We ran DFT (PBE) on Ti2Ta3C5 (C2/m) and found that its electronic density of states near the Fermi level (within about 0.2 eV) is 0.308 states/eV per atom. When Sn₂Cs₂Br₃I₃ (Pmmm) (+0.75% biaxial strain in the (001) plane) is calculated with MACE-MPA-0+D3(BJ) (machine-learned potential), the E(ε) − E(0) is 0.787 meV per atom and the average in-plane stress (σxx + σyy)/2 (tensile > 0) is 0.380 GPa. Measurements on Y2O3 (Ia-3) find a formation enthalpy of -1900 kJ/mol (298 K). When yttria (P2₁/m) is calculated with DFT (PBE), the heat of formation is -3.52 eV atom⁻¹. When alpha-zirconium (+3% biaxial strain in the (10-10) plane) is calculated with PET-OMat-S (machine-learned potential) (remark: without LO-TO splitting), the ω_max(Γ) is 114 cm-1. Experiment gives unstrained PbCl2 (Pnma) a volume of 25.91 Å³/atom (diffraction). We ran DFT (r2SCAN) on cotunnite (lead(II) chloride) (Pnma) (+3% biaxial strain in the (001) plane) and found that its volume per atom is 27.5 Å³/atom. In experiments on ZrGeO4 (I41/a), the bulk modulus is 238 GPa (high-pressure angle-dispersive powder X-ray diffraction). We ran DFT (LDA) on zirconium germanate (I4̄m2) and found that its bulk modulus B is 192 GPa. When ZnCdSi₂O₆ (R3) is calculated with MACE-MPA-0 (machine-learned potential), the volume per atom is 10.7 Å³/atom. When NbScSe₄ (P6̄m2) is calculated with PBE+D3(BJ), the volumetric mass density is 5.650 g cm⁻³, the average nearest-neighbor distance ⟨dNN⟩ is 2.648 angstrom, the cell parameter a is 3.461 angstrom, the unit-cell edge length c is 12.86 angstrom and the mean bond length between the Sc site and its 6 nearest neighbours is 2.691 angstrom. We ran PET-OMat-S (machine-learned potential) on Cu₅Ni₄Co (P6̄m2) (at 20 GPa) and found that its volume per atom is 10.2 Å³/atom. When GeSb2S4 (R3m) is calculated with rVV10 (remark: doubtful: the gap is so narrow that the bands may be inverted), the me* is 3.51 m_0. We ran DFT (r2SCAN) on rhodium metal and found that its electronic density of states near the Fermi level (within about 0.2 eV) is 1.205 states/eV per atom and its mean Fermi speed is 6.539 10⁵ m/s. When Hg₂Pt (P4/mmm) (-1.5% uniaxial strain along [110]) is calculated with DFT (PBEsol), the electronic density of states near the Fermi level (within about 0.2 eV) is 0.332 states/eV per atom, the E(ε) − E(0) is 0.404 meV per atom and the stress along the uniaxial loading direction (positive for tension) is -0.464 GPa.